DFT results

1. Al4FeTi3 in P4/mmm: HSE06 formation energy per atom -0.29 eV/atom
2. InIr7 in Fm-3m: r2SCAN electron-phonon resistivity at 300 K 8.9 uOhm cm
3. AlIn3N2P2 in Pmm2: SOGGA formation energy per atom -0.13 eV/atom
4. BaCu2Pt3 in P6/mmm: HSEsol lowest zone-center optical phonon frequency (negative if imaginary) 69.08 cm⁻¹
5. AsPRu in Pmn21: PET-OMat-S+D3(BJ) (machine-learned potential) lowest zone-center optical phonon frequency (negative if imaginary) 138.2 cm⁻¹
6. CrB-type vanadium monoboride, ε = -2.4% along [010], all other strain components zero: HISS computed VBM–CBM gap 0.00 eV; vs experiment: unstrained VB (Cmcm): band gap = 0 eV (metallic, no gap)
7. CdCl3ISr in R3m: PET-OMat-S (machine-learned potential) (remark: doubtful: it relaxed to a cell whose proportions differ from the given one's by over 8%) V/N 35.6 A^3/atom
8. Ta3Tl in P4/mmm: HISS (remark: without LO-TO splitting) highest-frequency Γ mode without LO–TO splitting 192 cm⁻¹
9. KO6ScZr2 in Imm2: SevenNet-0 (machine-learned potential) (remark: without LO-TO splitting) highest-frequency Γ mode without LO–TO splitting 752 cm⁻¹
10. Sb2Se3 in P-3m1: r2SCAN+rVV10 V/N 27.7 A^3/atom; vs experiment: Sb2Se3 (Pnma): volume = 26.92 Å³/atom (diffraction)
11. Cs3K2AgSb2 in R-3m, -1.5% biaxial strain in the (0001) plane: HSE06 (remark: without LO-TO splitting) highest-frequency Γ mode without LO–TO splitting 172 cm⁻¹
12. AlAs3Ga2 in Cmc21: r2SCAN+D3(BJ) direction-averaged optical dielectric constant 9.996, orientationally averaged refractive index in the long-wavelength limit 3.162